First-principles data

TiWO5 (I4mm), at 3 GPa by DFT-LDA → volume 16.7 Å3/atom
pyrochlore La2Ti2O7 (Fd-3m), +1.5% uniaxial strain along [110] by DFT (PBEsol) → ΔE vs. the undeformed cell 2.068 meV/atom, axial stress under uniaxial loading (tensile positive) 3.510 GPa
sodium orthothioborate (Na3BS3) (C2/c), under +1.5% shear between [001] and [010] by DFT-LDA → ΔE vs. the undeformed cell 0.151 meV/atom, tangential stress 0.169 GPa
rhombohedral Bi2Se3 (R-3m), at 1.5 GPa by PBE+D3(BJ) → unit cell dimension a 4.108 angstrom, unit-cell edge length c 27.88 angstrom, crystallographic density Dx 8.006 g/cm^3, average distance from each atom to its closest neighbor 2.888 angstrom, minimum first-shell coordination distance d_min of Se 2.850 angstrom, maximum first-shell Se–neighbour separation r_max 3.043 angstrom; vs expt.: Bi2Se3 (R-3m) at ambient pressure: density = 7.51 g/cm³ (298 K); Bi2Se3 (tetradymite, R-3m) at ambient pressure: a = 4.14, c = 28.7 Å (298 K)
hexaboron monoxide (B6O) (R-3m), -1.6% axial strain in the [1-100] direction by PET-MAD-S 1.6+D3(BJ) (machine-learned potential) → volume 7.1 Å3/atom; vs expt.: unstrained B6O (R-3m): volume = 7.37 Å³/atom (diffraction)
GeSiO4 (I-4), (110) biaxial strain, ε = +1.2% by rigid-ion Morse (force field) (remark: doubtful) → mean in-plane stress σ∥ (positive = tensile) 1.250 GPa
IrNi3Si4 (Pm) by PET-OMat-S (machine-learned potential) → volume 12.8 Å3/atom
HgZn3S2Se2 (Cm), -1.5% axial strain in the [100] direction by Stillinger-Weber (force field) → volume 22.4 Å3/atom